r²SCAN+rVV10 predicts that UPd3Cs2Se6 [No. 69] has a cesium 5p occupation number per atom of 6.0, a centroid of the occupied Cs 5p PDOS (E$_{VBM}$ = 0) of -8.70 eV, a palladium 4d occupation number per atom of 9.0, a centroid of the occupied Pd 4d PDOS (E$_{VBM}$ = 0) of -2.94 eV, a uranium 6d occupation number per atom of 2.5 and a uranium 5f occupation number per atom of 2.8.

r²SCAN predicts that Mg$_2$IrAu [I4/mmm] has a formation energy per atom of -0.47 eV atom⁻¹.

r²SCAN gives Y5As4S [Immm] a normalized first moment of the occupied S 3p projected density of states about E$_F$ of -4.96 eV.

Experimentally, NaNd(SO4)2·H2O (P3121) has a volume of 12.01 Å³/atom (296 K, diffraction). r²SCAN gives chinleite-(Nd) (NaNd(SO$_4$)$_2$·H$_2$O) an average volume per atom of 12.1 Å³ per atom.